Calculated properties

In experiments on CsCl (Pm-3m), the highest zone-centre phonon is 101 cm⁻¹ (film, far-infrared transmission). Within MS2, cesium chloride [Pm-3m, no. 221] ((110)-plane biaxial strain: -4.5%) (remark: without LO-TO splitting) is found to have a top zone-centre optical mode of 136 cm^-1.
ordered HgSe0.25Te0.75 [R3m, no. 160] was studied in PET-OMAD-S (machine-learned potential), where its incompressibility equals 43 GPa.
Within DFT (LDA), Ni4N [P-43m] is found to have a DOS within ~0.2 eV of EF of 0.933 states/eV per atom.
Within DFT (LDA), face-centered cubic tungsten is found to have a DOS within ~0.2 eV of EF of 1.308 states/eV per atom and a mean Fermi speed of 4.709 10⁵ m/s.
Within DFT (PBE), ordered Mg0.25Zn0.75Sn0.5Si0.5N2 [C2, no. 5] is found to have a calculated Eg (direct) of 1.496 eV.
Within rev-vdW-DF2, ruthenium tetroxide [C2/c, no. 15] is found to have a conduction-band effective mass of 2.44 m₀.
Within DFT (PBE), ordered GaAs0.5Sb0.5 [Pmc21, no. 26] is found to have a cell volume per atom of 26.8 Å³ per atom.
gold(I) bromide [P42/ncm, no. 138] was studied in MACE-MPA-0+D3(BJ) (machine-learned potential) (remark: without LO-TO splitting), where its top zone-centre optical mode equals 243 cm^-1.